First-principles data

compound & space group & system & theory & remark & result & experimental value \\
\hline
BaSbAsO$_6$ & P312 & - & HSE06 & - & computed smallest direct gap 5.117 eV; hole mass (harmonic mean over directions) 2.802 m_e & - \\
Cu$_2$HgSiSTe$_2$Se & Cm & sheared by +3.6% between the [001] and [010] axes & r²SCAN+D4 & - & computed smallest direct gap 0.349 eV & - \\
hexagonal LiO & P63/mmc & - & DSH & - & computed smallest direct gap 7.140 eV & optical gap 3.0 eV (powder, 295 K, UV/Vis diffuse reflectance) \\
RbRhSe$_2$ & R3m & - & PBEsol & - & computed smallest direct gap 0.933 eV & - \\
HfZrGe$_2$O$_8$ & I$\bar{4}$m2 & biaxially strained by +1.6% in the (100) plane & r²SCAN+D3(BJ) & - & computed smallest direct gap 4.860 eV & - \\
Si$_7$C & Amm2 & - & HSE06 & doubtful & computed smallest direct gap 0.201 eV & - \\
GaAlS2Se & Cm & -2.4% uniaxial strain along [010] & GW (G0W0@HSE06) & - & computed smallest direct gap 3.533 eV & - \\
In$_3$GaAlP$_5$ & Cm & pressurized to 6 GPa & vdW-DF3-opt2 & - & computed smallest direct gap 1.393 eV & - \\
gallium monoxide (GaO) & Imm2 & +0.5% [010] uniaxial strain & revPBE0 & - & computed smallest direct gap 3.577 eV & - \\
YSc$_3$In$_2$N$_6$ & P3m1 & - & LDA & - & computed smallest direct gap 0.835 eV & - \\
MgIn2SnO6 & R3 & - & r2SCAN & - & computed smallest direct gap 2.564 eV & - \\
ScIn4N5 & I-4m2 & - & MS0 & - & computed smallest direct gap 0.450 eV & - \\
zircon-type scandium vanadate & I4$_1$/amd & pressurized to 4 GPa & HISS & - & computed smallest direct gap 5.090 eV & ScVO4 (I41/amd) at ambient pressure: optical gap 3.49 eV (77 K, lowest band of the luminescence excitation spectrum) \\
Tl2ICl & Amm2 & - & RS-DDH & - & computed smallest direct gap 2.603 eV & - \\
lithium aluminum telluride (LiAlTe$_2$) & I4/mcm & - & PBEsol & - & computed smallest direct gap 1.040 eV & - \\
LaLuCo$_2$Si$_2$ & Imma & -2.4% [100] uniaxial strain & r2SCAN & doubtful: the gap is so narrow that the bands may be crossed or inverted & computed smallest direct gap 0.102 eV & - \\
BaLuO$_6$I & P312 & biaxially strained by +2% in the (0001) plane & DD-r²SCANH+SOC & - & computed smallest direct gap 5.763 eV & - \\
SnSi$_2$ & I$\bar{4}$m2 & biaxially strained by -2% in the (001) plane & B3LYP & - & computed smallest direct gap 1.569 eV & - \\
Ge2Si3 & R3m & - & HSE06 & - & computed smallest direct gap 1.693 eV & - \\
SrNiTeO$_6$ & P312 & biaxially strained by +1.2% in the (0001) plane & HSE06 & - & computed smallest direct gap 3.186 eV & - \\
Ba2Y2O5 & C2/m & -1.5% uniaxial strain along [100] & ωB97X & - & computed smallest direct gap 9.361 eV & - \\
niobium oxide phosphate (NbPO$_5$) & P4/nmm & - & DD-RSH-CAM & - & computed smallest direct gap 7.074 eV & - \\
Mg$_2$HgZnSe$_4$ & P3m1 & - & HSE06 & - & computed smallest direct gap 1.540 eV & - \\
LiYAuIn & F$\bar{4}$3m & - & HSE06 & - & computed smallest direct gap 1.264 eV & - \\